{"compound": "Zn2MoO4", "space_group": "No. 15", "method": "MACE-MPA-0 (machine-learned potential)", "arithmetic mean of the Voigt and Reuss shear moduli [GPa]": 28.28, "VRH-averaged elastic modulus E [GPa]": 72.96, "VRH Poisson's ratio": 0.290, "polycrystalline P-wave velocity [km/s]": 4.487, "vt (polycrystal) [km/s]": 2.441, "Debye temperature (elastic) [K]": 332.2}
{"compound": "SeS2", "space_group": "R-3m", "method": "r2SCAN+D3(BJ)", "calculated smallest direct gap [eV]": 1.153}
{"compound": "Ti3Hf3C4", "space_group": "P3m1", "system": "on the lattice of Ti3V3C4", "method": "PBEsol", "density of states within about 0.2 eV of the Fermi energy [states/eV per atom]": 0.228}
{"compound": "HfCo3B2", "space_group": "No. 191", "method": "WC", "calculated band gap Eg [eV]": 0.00}
{"compound": "Fe5Co6Ga", "space_group": "Cmmm", "system": "+2.25% shear strain between [001] and [010]", "method": "PBEsol", "average nearest-neighbour interatomic distance [Å]": 2.397, "minimum first-shell coordination distance d_min of Fe [Å]": 2.375, "distance from iron to the furthest atom in its first coordination sphere [Å]": 2.473}
{"compound": "VNiSi", "space_group": "No. 62", "method": "r2SCAN", "average volume per atom [Å³ per atom]": 12.0}
{"compound": "Sn2S3 (tin sesquisulfide)", "space_group": "No. 148", "method": "r2SCAN+rVV10", "average volume per atom [Å³ per atom]": 25.0, "experiment": "Sn2S3 (Pnma): volume = 23.34 Å³/atom (diffraction)"}
{"compound": "Ti2FeF9", "space_group": "P-3m1", "method": "r2SCAN", "remark": "doubtful", "average volume per atom [Å³ per atom]": 14.8}
{"compound": "As2S3 (arsenic(III) sulfide)", "space_group": "No. 11", "method": "rev-vdW-DF2", "remark": "doubtful", "absorption edge at α = 10 μm⁻¹ [eV]": 1.223, "refractive index at 589 nm": 4.425, "extinction coefficient at 589 nm": 2.544, "experiment": "As2S3 (amorphous): refractive index = 2.41 (infrared glass)"}
{"compound": "Ti3VC2P2", "space_group": "No. 187", "system": "P-6m2 atomic arrangement with 15% mixed pairs", "method": "PBEsol", "formation enthalpy [eV per atom]": -1.04}
{"compound": "BeLi2F4", "space_group": "No. 121", "method": "PBEsol", "average volume per atom [Å³ per atom]": 10.4, "experiment": "BeLi2F4 (R-3): volume = 10.82 Å³/atom (diffraction)"}
{"compound": "FeNi3Si2", "space_group": "No. 187", "method": "PBEsol", "formation enthalpy [eV per atom]": -0.49}
{"compound": "Ge3Si2C", "space_group": "No. 156", "system": "+2% (10-10) biaxial strain", "method": "GFN1-xTB (tight binding)", "density of states within about 0.4 eV of the Fermi energy [states/eV per atom]": 0.212, "energy relative to the unstrained structure [meV atom⁻¹]": 6.709, "half-trace of the in-plane stress tensor (compression negative) [GPa]": 2.663}
{"compound": "AgGaSO", "space_group": "Pc", "system": "P1 order with 50% unlike pairs", "method": "PBEsol", "directional harmonic mean hole mass ⟨1/mh*⟩⁻¹ [m_0]": 1.251, "median optical excitation energy [eV]": 5.238, "energy per atom referenced to the I212121 atomic arrangement [meV atom⁻¹]": 14.01}
{"compound": "WMo2Se4Te2", "space_group": "No. 156", "method": "r2SCAN+rVV10", "formation enthalpy [eV per atom]": -0.52}
{"compound": "HfNbCS", "space_group": "No. 156", "method": "r2SCAN", "ρ_calc [g/cm³]": 9.169, "average nearest-neighbour interatomic distance [Å]": 2.342, "a [Å]": 3.355, "c-axis lattice parameter [Å]": 23.44}